{"compound": "Ga3PSb2", "space_group": "I-4m2, no. 119", "method": "WC", "average volume per atom [Å3/atom]": 26}
{"compound": "Sc2AlInN4", "space_group": "Pmm2, no. 25", "method": "PBEsol", "average volume per atom [Å3/atom]": 11}
{"compound": "SnWO5", "space_group": "Pmn21, no. 31", "system": "at 3 GPa", "method": "PBE", "average volume per atom [Å3/atom]": 14}
{"compound": "WMo2S4Se2", "space_group": "P3m1, no. 156", "method": "rev-vdW-DF2", "average volume per atom [Å3/atom]": 19}
{"compound": "WGeSi", "space_group": "I4mm, no. 107", "system": "at 6 GPa", "method": "PBEsol", "average volume per atom [Å3/atom]": 14}
{"compound": "WMoSe4", "space_group": "P-6m2, no. 187", "method": "optB88-vdW", "average volume per atom [Å3/atom]": 22}
{"compound": "Ge2N2O", "space_group": "Cmc21, no. 36", "method": "MACE-MPA-0 (machine-learned potential)", "average volume per atom [Å3/atom]": 14, "measured": "volume 13.68 Å³/atom (diffraction)"}
{"compound": "HfZr4C2N3", "space_group": "R-3m, no. 166", "method": "PBE", "average volume per atom [Å3/atom]": 12}